Simulation summary

## hexagonal Ac1 Zn2 (P6_3/mmc, #194)
r²SCAN results
shear modulus: 24 GPa
Young's modulus: 63 GPa

## trigonal Ca1 In1 Si1 (P3m1, #156)
r²SCAN results
net magnetic moment: 0.00 μB/atom

## Al3BS6 (P21/c)
HSE results
theoretical band gap: 3.80 eV

## TaMo2N (P4/nmm), spin-orbit: if heavy
the bands' velocities (r2SCAN, with PBEsol's spin-orbit correction) results
plasma energy in r2SCAN, with any correction for spin-orbit coupling: 4.87 eV

## orthorhombic Al1 As4 Cd1 Ga1 Si1 (P222_1, #17), (110) facet
r²SCAN results
surface energy: 0.69 J/m2

## cubic O6 Sr2 Ti1 W1 (Fm-3m, #225)
r2SCAN, for the best-conducting or the mean polarisation results
energy of the lowest plasmon for the best-conducting or the mean polarisation: 2.18 eV

## δ-niobium(III) nitride
r²SCAN results
ratio of the second-greatest to the greatest of the three principal plasma energies: 1
share of sunlight that a flat surface absorbs: 10 %
transmittance of daylight through a film 10 nm thick: 33 %
plasmonic quality −ε1/ε2 at 633 nm: 3.59
reflectance at 633 nm: 90 %
contrast of the reflectance between polarisations at 633 nm: 0 points

## monoclinic Bi2 Li2 O5 (C2/m, #12)
r²SCAN results
density: 6.67 g/cm³
energy above competing phases: 103 meV/atom
cohesive energy: 3.81 eV/atom
states at Fermi level: 0.05 per eV per atom

## trigonal Mg4 O9 V2 (P-3c1, #165)
r²SCAN results
bulk modulus: 169 GPa

## monoclinic Mg1 Na2 S4 Si1 (C2/c, #15)
r2SCAN+rVV10 results
shear modulus: 16 GPa
Young's modulus: 41 GPa

## rhombohedral Ba3 O9 Y4 (R3, #146)
DD-RSH-CAM with spin-orbit coupling results
theoretical band gap: 6.42 eV
lab value: band gap = 5.59 eV (powder, diffuse reflectance)

## triclinic Mg1 N17 Sc4 Ti11 (P1, #1), wavelength: 633, thickness: 10
r²SCAN results
yellowness b*: -6
chroma C*: 6
share of sunlight that a flat surface absorbs: 54 %
transmittance of daylight through a film 10 nm thick: 63 %
width of the hyperbolic range of photon energy: 0.00 eV
contrast of the reflectance between polarisations at 633 nm: 13 points

## tetragonal As1 Ga1 Mg2 N4 (I-4, #82), temperature: 300
Boltzmann equation in PET-MAD, on a structure that the potential relaxed and DFT didn't results
share of the lattice thermal conductivity that is tunnelling between modes at 300 K by the Boltzmann equation in a learned potential: 0.20 %
share of the heat-carrying phonons' scattering that is by four-phonon collisions at 300 K by the Boltzmann equation in a learned potential: 1.8 %
free path beyond which half of the heat is carried at 300 K by the Boltzmann equation in a learned potential: 170.6 nm
lattice thermal conductivity along a at 300 K by the Boltzmann equation in a learned potential: 53.03 W/(m K)
lattice thermal conductivity along b at 300 K by the Boltzmann equation in a learned potential: 53.03 W/(m K)
lattice thermal conductivity along c at 300 K by the Boltzmann equation in a learned potential: 58.38 W/(m K)

## rhombohedral Al1 Bi1 Se2 (R-3m, #166)
r²SCAN results
shear modulus: 23 GPa
Young's modulus: 63 GPa

## cubic ordered AlSb0.75As0.25 (P-43m, #215)
r2SCAN+rVV10 results
density: 4.14 g/cm³
energy above competing phases: 25 meV/atom
cohesive energy: 3.61 eV/atom

## orthorhombic Cr1 F1 K1 Mg1 O4 (Pna2_1, #33)
HSE results
theoretical least direct gap: 4.22 eV

## orthorhombic ordered In0.2Al0.8As (C222_1, #20)
r2SCAN+rVV10 with the gap of HSE06, with independent particles results
highest principal long-wave refractive index: 2.93
energy of the single oscillator that stands for its dispersion: 4.8 eV

## monoclinic Ir2 K1 O4 (P2_1/m, #11), double counting: fixed, bands: r2scan, kelvin: 600
r2SCAN+DMFT at 600 K with a fixed double counting, paramagnetic, with an assumed rate for phonons results
remark: with mostly assumed scattering
paramagnet's resistivity at 600 K by DMFT: 250 μΩ cm
paramagnet's Seebeck coefficient at 600 K by DMFT: 24 μV/K

## cubic tin(II) tungstate
r2SCANh results
formation energy: -1.96 eV/atom
lab value: SnWO4 (phase not stated): formation enthalpy = -1163 kJ/mol, or -2.009 eV/atom (298 K)

## hexagonal scandium(III) selenite (Sc2(SeO3)3) (P6_3/m, #176)
r²SCAN results
volume: 15.9 Å³/atom
lab value: volume = 15.68 Å³/atom (diffraction)

## NaBiTi2O6 (R3)
r2SCANh results
electronic permittivity: 5.53
lowest optical vibration at Γ: 87 cm⁻¹
highest vibration at Γ, with the longitudinal shift: 847 cm⁻¹

## BaAu2S2 (I41/amd)
r2SCAN+rVV10 results
formation energy: -1.07 eV/atom

## trigonal As2 Ca1 O6 (P-31m, #162), temperature: 300
r²SCAN results
lattice thermal conductivity in its best direction at 300 K by the Boltzmann equation in r2SCAN: 21.70 W/(m K)
mean lattice thermal conductivity with one isotope of each element at 300 K by the Boltzmann equation in r2SCAN: 17.21 W/(m K)
share of the heat-carrying phonons' scattering that is by four-phonon collisions at 300 K by the Boltzmann equation in r2SCAN: 3.6 %
free path beyond which half of the heat is carried at 300 K by the Boltzmann equation in r2SCAN: 34.5 nm
lattice thermal conductivity along a at 300 K by the Boltzmann equation in r2SCAN: 21.70 W/(m K)
lattice thermal conductivity along b at 300 K by the Boltzmann equation in r2SCAN: 21.70 W/(m K)

## orthorhombic indium(II) sulfide (InS) (Pnnm, #58)
r²SCAN results
bulk modulus: 27 GPa

## MgFeH3 (Pm-3m)
r²SCAN results
formation energy: -0.12 eV/atom

## spinel cadmium gallium oxide (Fd-3m, #227), temperature: 300, bands: hse06, carriers: electrons, doping: 19
strained cells' stresses (r2SCAN) results
longitudinal modulus, as AMSET was given it: 260 GPa

## cubic Ir1 Si2 (Fm-3m, #225)
r2SCAN+rVV10 results
shear modulus: 27 GPa
Young's modulus: 79 GPa

## W2IrB2 (Pnnm)
r²SCAN results
shear modulus: 164 GPa
Young's modulus: 426 GPa

## CuZn2 (P21/m)
r2SCAN+rVV10 results
volume: 12.7 Å³/atom

## orthorhombic As1 Mg1 P1 Sn1 (I2_12_12_1, #24)
r2SCAN+rVV10 results
volume: 26.0 Å³/atom

## Ac2Po3S2 (Cmcm)
r²SCAN results
spin polarisation of the current, negative for the minority spin: 0.00 %
lowest plasma frequency of any direction: 0.24 eV
highest plasma frequency of any direction: 7.50 eV
resistivity times mean free path: 22.6 10⁻¹⁶ Ω m²
resistivity times mean free path, along the best axis: 15.0 10⁻¹⁶ Ω m²
root-mean-square Fermi velocity: 16.21 10⁵ m/s

## tetragonal Al2 Pt1 Ru1 (P4/mmm, #123)
r²SCAN results
volume: 13.7 Å³/atom